Simulation summary

LaTiAs₂ (R3̄m, #166) | rev-vdW-DF2 | volume: 23 Å³/atom
V2CSn MAX phase (P63/mmc) | HSE06 hybrid DFT | volume: 13 Å³/atom
K2FeGeTe4 (I-42m), +0.5% uniaxial strain along [001] | M06-SX | volume: 33 Å³/atom
InGaAl₃As₅ (Imm2, #44) | DFT (PBEsol) | volume: 24 Å³/atom
YTeI (P4/nmm) | PET-OMat-S+D3(BJ) (machine-learned potential) | volume: 31 Å³/atom
V₂In₂N (R3̄m, #166) | HSE06 hybrid DFT | volume: 16 Å³/atom
Cs4IrO4 (C2/m) | HSE06 hybrid DFT | volume: 25 Å³/atom
Zr₂PdSb₃ (P4̄m2, #115) | r2SCAN meta-GGA | volume: 23 Å³/atom
LuScIn4S8 (C2/m) | PET-MAD-S 1.6 (machine-learned potential) | volume: 24 Å³/atom
In (Cmcm) | vdW-DF-C09 | volume: 27 Å³/atom; vs measured: In (I4/mmm): volume 26.14 Å³/atom (diffraction)
chalcopyrite AgAlS2 (I-42d), +2% uniaxial strain along [001] | PET-OMAD-S (machine-learned potential) | volume: 21 Å³/atom; vs measured: unstrained AgAlS2 (I-42d): volume 20.80 Å³/atom (diffraction)
Cd₃Hg₃S₄Te₂ (P3m1, #156) | r2SCAN meta-GGA | volume: 29 Å³/atom
MgBi₂O₆ (P3̄1m, #162) | HSE06 hybrid DFT | volume: 13 Å³/atom
Pb₂CdS₂Se (P3̄m1, #164), at p = 2 GPa | r2SCAN meta-GGA | volume: 25 Å³/atom
SrGa₂ (I4₁/amd, #141) | r2SCAN meta-GGA | volume: 25 Å³/atom
La₃InS (Pm3̄m, #221) | M06-SX | volume: 34 Å³/atom
HfSc₃Ni₂ (Fmm2, #42) | HSE06 hybrid DFT | volume: 19 Å³/atom
rh-In₂O₃ | DFT (PBEsol) | volume: 13 Å³/atom; vs measured: volume 12.61 Å³/atom (diffraction)
Pb₂HgS₃ (C2/m, #12) | DFT (PBEsol) | volume: 24 Å³/atom
Mg5STe4 (R3m) | r2SCAN meta-GGA (remark: doubtful: two programs disagree under PBEsol) | volume: 31 Å³/atom
BaLuO₆Br (P312, #149) | DFT (PBEsol) | volume: 15 Å³/atom
PbSnSe₂ (P4/mmm, #123), (001) in-plane biaxial strain of +1.6% | r2SCAN+SOC | volume: 29 Å³/atom
Ta₂V₂AlSn (C2/m, #12) | OFR2 | volume: 16 Å³/atom
CdHg₃Te₄ (Amm2, #38) | SCAN+rVV10 | volume: 36 Å³/atom
WAlO₄ (Cmmm, #65), (001) in-plane biaxial strain of +2% | DFT-LDA | volume: 10 Å³/atom; vs measured: unstrained WAlO4 (C2/m): volume 9.78 Å³/atom (diffraction)
MgZn₄Se₂Te₃ (I4̄m2, #119) | DFT (PBEsol) | volume: 26 Å³/atom
NbSnS2Se2 (P-3m1), -2.4% biaxial strain in the (0001) plane | DFT-LDA | volume: 20 Å³/atom
MgSc2GeO6 (R3) | SevenNet-0 (machine-learned potential) | volume: 11 Å³/atom
ZnThN₂ (Pmmn, #59) | HSE06 hybrid DFT | volume: 15 Å³/atom
wurtzite CdTe | r2SCAN meta-GGA | volume: 35 Å³/atom; vs measured: CdTe (F-43m): volume 34.01 Å³/atom (diffraction)
Ti₃Mo₅ (C2, #5) | r2SCAN meta-GGA | volume: 16 Å³/atom
BaSrCuO2Se (I4/mmm) | HSE06 hybrid DFT | volume: 19 Å³/atom